First-principles data

delafossite CoPdO2 (+0.8% biaxial strain parallel to (10-10)) was studied in HSEsol+SOC, where its computed energy band gap equals 0.00 eV. In experiments on unstrained CoPdO2 (delafossite, R-3m), the band gap is 0 eV (metallic, no gap). Within SCAN, intermetallic Mg2HfZrAu4 (P4/mmm, No. 123) is found to have a computed energy band gap of 0.00 eV. Within r2SCAN+SOC, Lu2HfN3 (lutetium hafnium nitride) (P-3m1, No. 164) is found to have a computed energy band gap of 0.00 eV. Within vdW-DF3-opt2, wurtzite CdS (P63mc) (-1.5% uniaxial strain along [1-100]) is found to have a computed energy band gap of 0.94 eV. Experimentally, unstrained CdS (P63mc) has a band gap of 2.5 eV (298 K). AgHSe (Aem2, No. 39) (+1% biaxial strain parallel to (100)) was studied in HSE06+D3(BJ) (remark: doubtful: it relaxed to a cell whose proportions differ from the given one's by over 8%), where its computed energy band gap equals 1.91 eV. WVSe2Te2 (P3m1, No. 156) was studied in DFT-HSE06, where its computed energy band gap equals 0.00 eV. Lu4N2Te2Se (C2/m) was studied in DFT-r2SCAN, where its computed energy band gap equals 1.18 eV. Within DFT-PBEsol, MgCN2 (P63/mmc) (+2.25% shear strain between [1-100] and [11-20]) is found to have a computed energy band gap of 3.47 eV. Within evGW@r2SCAN, h-BN (P63/mmc) (+1.5% shear strain between [0001] and [1-100]) is found to have a computed energy band gap of 6.70 eV. Experiment gives unstrained BN (hexagonal, P63/mmc) a band gap of 6.4 eV (approximate). Cs2SrCaCl6 (cesium strontium calcium chloride) (Fm-3m, No. 225) was studied in DFT-r2SCAN, where its computed energy band gap equals 5.94 eV. Within r2SCAN+SOC, intermetallic TaAu (Cmme, No. 67) (at 5 GPa) is found to have a computed energy band gap of 0.00 eV. Within DFT-HSE06, intermetallic WZnAl2 (I4/mmm, No. 139) is found to have a computed energy band gap of 0.00 eV. monoclinic Mo2ZrO8 (C2/c, No. 15) (uniaxial strain ∥ [100]: +2%) was studied in DFT-HSE06, where its computed energy band gap equals 4.35 eV. ordered In0.5Ga0.5P (P-4m2, No. 115) ((2,2) superlattice) was studied in GLLB-SC, where its computed energy band gap equals 1.86 eV. Experiment gives In0.5Ga0.5P (alloy) a band gap of 1.99 eV (13 K, direct). TaBiO5 (tantalum bismuth oxide) (C2/c, No. 15) was studied in DFT-HSE06, where its computed energy band gap equals 2.70 eV. Within r2SCAN0, delafossite ScCuO2 (R-3m) (+1% biaxial strain in the (11-20) plane) is found to have a computed energy band gap of 4.59 eV. In the lab, unstrained ScCuO2 (3-layer polytype, R-3m) shows an optical gap of 3.88 eV (powder, UV-vis absorption spectra). Y3Au2Ge (yttrium gold germanide) (P4/mmm, No. 123) was studied in rev-vdW-DF2, where its computed energy band gap equals 0.00 eV. NiAs-type IrSb (uniaxial strain ∥ [1-100]: +3.6%) was studied in WC, where its computed energy band gap equals 0.00 eV. Ra2NaO6Br (Fm-3m, No. 225) was studied in DFT-PBEsol, where its computed energy band gap equals 0.78 eV. Within HSE06+D3(BJ), TiTe3 (titanium telluride) (P21/m, No. 11) is found to have a computed energy band gap of 0.00 eV. Sr4HfPbO8 (strontium hafnium lead oxide) (P2/m, No. 10) (under +4.5% shear between [001] and [010]) was studied in DFT-HSE06, where its computed energy band gap equals 3.42 eV. Ga3Tl3SSe5 (Cm, No. 8) was studied in HSE06+D3(BJ), where its computed energy band gap equals 0.72 eV. Within DFT-HSE06, B3N2As (P3m1) (on the lattice of B3N2P) is found to have a computed energy band gap of 0.00 eV. Within DFT-HSE06, Mg7Se2Te5 (R3m) (+1.8% shear strain between [11-20] and [0001]) is found to have a computed energy band gap of 2.69 eV.